First-principles data

Ga3N2P in #155 by r2SCAN+rVV10 -> computed VBM–CBM gap 2.0 eV
Pd7Hf in #225, P = 3 GPa by optPBE-vdW -> computed VBM–CBM gap 0.0 eV
Cu2AlGaO4 in R-3m by HSE12s -> computed VBM–CBM gap 3.3 eV [measured: CuAl0.5Ga0.5O2 (alloy, R-3m): band gap = 2.84 eV (optical absorption)]
CuCoTa2 in #139 by r2SCAN+rVV10 -> computed VBM–CBM gap 0.0 eV
Cs3TaSe4 in I-42m by GLLB-SC -> computed VBM–CBM gap 4.0 eV
MoTa2Se3Te3 in P3m1 by r2SCAN+rVV10 -> computed VBM–CBM gap 0.0 eV
BaMgPb in P4/nmm by DFT-HSE06 -> computed VBM–CBM gap 0.0 eV
Ru5FeSi4 in #123 by PBEsol+DMFT (remark: not the ground state) -> computed VBM–CBM gap 0.0 eV
MnReB8 in P2/m by HSEsol -> computed VBM–CBM gap 0.0 eV
1T-NiLi2O2, UUD spin structure by DFT-HSE06 -> computed VBM–CBM gap 4.9 eV
GaInCdGeN4 in #82 by DFT-HSE06 -> computed VBM–CBM gap 1.8 eV
Al5In2Sb6As in #160, -1.5% equibiaxial strain in (0001) by DFT-HSE06 -> computed VBM–CBM gap 0.6 eV